crystal & space group & system & functional & result & expt. \\
\hline
monoclinic Al$_5$InP$_2$Sb$_4$ & Cm & - & PET-MAD-S 1.6 (machine-learned potential) & volume 27.1 Å³/atom & - \\
Hg2PoTe & P4/mmm & +2% uniaxial strain along [110] & DFT (r2SCAN) & density of states within about 0.2 eV of the Fermi level 0.601 states/eV per atom; mean Fermi velocity 7.423 10⁵ m/s; energy relative to the unstrained cell 2.477 meV/atom; uniaxial stress, positive in tension 1.214 GPa & - \\
monoclinic PbGe$_3$O$_8$ & C2/m & +1.6% axial strain in the [010] direction & PET-OMat-S+D3(BJ) (machine-learned potential) & volume 10.7 Å³/atom & - \\
rhombohedral GaAuPdBa & R3m & - & SevenNet-0 (machine-learned potential) & shear modulus (Hill average) 17.89 GPa; Young's modulus (Hill average) 48.56 GPa; elastic constant C11 89.96 GPa; elastic constant C12 54.56 GPa; elastic constant C13 38.11 GPa; elastic constant C33 75.80 GPa & - \\
monoclinic Hg$_3$AsCl$_3$ & Pm & - & DFT (PBEsol) & mean electron mass 0.08 m_e & - \\
cubic RhRb$_3$H$_6$ & Fm-3m & - & hybrid DFT (HSE06) & theoretical smallest direct gap 4.556 eV & - \\
rhombohedral KLaSeTe & R3m & - & RPA@r2SCAN & energy of formation -1.82 eV/atom & - \\
GeFBr & C2/m & - & TASK & hole mass (harmonic mean over directions) 0.990 m_e & - \\
cubic InAuPdZr & F-43m & -2% isotropic strain within the (111) plane & r2SCAN-L & theoretical band gap 0.00 eV & - \\
orthorhombic Au$_4$HfScSi$_2$ & Amm2 & - & hybrid DFT (HSE06) & volume 17.5 Å³/atom & - \\
rhombohedral Zn$_2$IrMgO$_6$ & R3 & at p = 5 GPa & DFT (r2SCAN) & volume 10.2 Å³/atom & - \\
Heusler SnCuNi$_2$ & - & +2% axial strain in the [110] direction & HSE03 & volume 13.1 Å³/atom & unstrained SnCuNi2 (Fm-3m): volume 13.05 Å³/atom (diffraction) \\
M-type TaLuO$_4$ & - & -1% isotropic strain within the (100) plane & hybrid DFT (HSE06) & longest distance from Ta to its first shell of neighbours 1.944 Å; strain normal to the (100) plane 0.660 % & - \\
trigonal ZrVCrN$_3$ & P3m1 & -0.75% isotropic strain within the (0001) plane & DFT-LDA & volume 9.2 Å³/atom & - \\
Bi2InS4I & C2/m & +3% biaxial strain in the (001) plane & r2SCAN50 & theoretical smallest direct gap 4.238 eV & - \\
ZrTaPd8 & Cmmm & - & MACE-MPA-0 (machine-learned potential) & shear modulus (Hill average) 48.26 GPa; Young's modulus (Hill average) 131.3 GPa; Poisson's ratio (Hill average) 0.360; longitudinal speed of sound in a polycrystal 4.386 km/s; transverse speed of sound in a polycrystal 2.050 km/s; elastic Debye temperature 271.3 K & - \\